Computed values

Crystal & Space group & System & Method & Remark & E$_{form}$ [eV/atom] & expt. \\
\hline
ordered Sr$_{0.5}$Ca$_{0.5}$WS$_{3}$ & P4/mmm, No. 123 & - & DFT-PBEsol & - & -0.9 & - \\
ordered Al$_{0.5}$Ga$_{1.5}$O$_{3}$ & R3, No. 146 & - & DFT-PBEsol & - & -2.3 & - \\
GeSiO4 & C2221 & - & rSCAN & doubtful: it includes the strain energy of another functional's geometry & -2.4 & - \\
Fe$_{3}$PtCo$_{2}$ & P4/mmm, No. 123 & - & DFT-PBEsol & doubtful: it includes the strain energy of another functional's geometry & 0.0 & - \\
CoAuNi$_{2}$Ge$_{4}$ & Pm, No. 6 & - & DFT-PBE & doubtful: it includes the strain energy of another functional's geometry & -0.1 & - \\
Li$_{2}$BiSbO$_{6}$ & P4/m, No. 83 & - & DFT-PBEsol & - & -1.4 & - \\
Sc$_{2}$FeAlO$_{6}$ & R3, No. 146 & - & DFT-PBEsol & - & -2.9 & - \\
CaMgNF & I$\bar{4}$m2, No. 119 & - & WC & - & -2.1 & - \\
Na4AgF3Br2 & Immm & - & PET-MAD-S 1.6+D3(BJ) (machine-learned potential) & - & -2.1 & - \\
FePI & Pmn2$_{1}$, No. 31 & - & MACE-MPA-0 (machine-learned potential) & doubtful: it relaxed to a cell whose proportions differ from the given one's by over 8% & 0.1 & - \\
ordered InSb$_{0.25}$As$_{0.5}$P$_{0.25}$ & P$\bar{4}$2m, No. 111 & - & PET-OMat-S (machine-learned potential) & - & -0.2 & - \\
Ag$_{6}$Al$_{5}$InO$_{12}$ & P$\bar{3}$1m, No. 162 & - & DFT-PBEsol & - & -1.9 & - \\
B11 TiAg & P4/nmm & - & revPBE & - & 0.0 & formation enthalpy -3.199 kJ/mol (powder, direct synthesis calorimetry) \\
InAl$_{4}$GaN$_{6}$ & P3m1, No. 156 & - & DFT-PBE & doubtful: it includes the strain energy of another functional's geometry & -0.9 & - \\
Ge$_{3}$C & P3m1, No. 156 & - & PBE+D3(BJ) & - & 0.5 & - \\
Sc$_{2}$In$_{3}$AlN$_{6}$ & Fmmm, No. 69 & Fmmm order with 50% unlike pairs & DFT-PBEsol & doubtful: it includes the strain energy of another functional's geometry & -0.7 & - \\
Ti$_{3}$W$_{3}$Al$_{2}$C$_{4}$ & P$\bar{3}$m1, No. 164 & - & DFT-PBE & - & -0.5 & - \\
Cu3TaAs2I2 & Imm2 & - & PET-OMat-S (machine-learned potential) & - & 0.1 & - \\
PtPd$_{7}$Si$_{4}$ & Pmm2, No. 25 & - & DFT-PBE & doubtful: it includes the strain energy of another functional's geometry & -0.5 & - \\
BiSbSe$_{3}$ & R3m, No. 160 & - & PBEsol+D3 & - & -0.3 & - \\
Ba$_{2}$GaSbO$_{6}$ & P4/mmm, No. 123 & - & optB88-vdW & - & -2.4 & - \\
Pb$_{4}$C$_{3}$Ge & P$\bar{4}$m2, No. 115 & - & DFT-PBEsol & - & 1.3 & - \\
ordered GeS$_{0.5}$Se$_{0.25}$Te$_{0.25}$ & I$\bar{4}$m2, No. 119 & - & DFT-PBE & - & -0.1 & - \\
Sc$_{4}$In$_{3}$N$_{7}$ & R$\bar{3}$m, No. 166 & R-3m order with 29% unlike pairs & DFT-PBE & - & -0.9 & - \\
FeCoB & Cm, No. 8 & - & MACE-MPA-0 (machine-learned potential) & - & -0.3 & - \\
B$_{2}$NP & Amm2, No. 38 & - & DFT (LDA) & doubtful: it includes the strain energy of another functional's geometry & -0.3 & - \\
TaV3C4 & Pm-3m & - & AM05 & - & -0.5 & - \\
Ga6TeSe2S3 & Cm & - & PBE+D3(BJ) & - & -0.6 & - \\
GaAlN2 & Cm & Cm order with 44% unlike pairs & SevenNet-l3i5 (machine-learned potential) & - & -1.0 & - \\
CoFe$_{3}$ & C2/m, No. 12 & - & MACE-MPA-0 (machine-learned potential) & - & 0.1 & - \\
PbSi$_{5}$C$_{6}$ & P3m1, No. 156 & - & DFT-PBE & - & 0.2 & - \\
Mo$_{2}$Cr$_{2}$CN$_{3}$ & P$\bar{6}$m2, No. 187 & P-6m2 order with 15% unlike pairs & DFT-PBEsol & - & -0.5 & - \\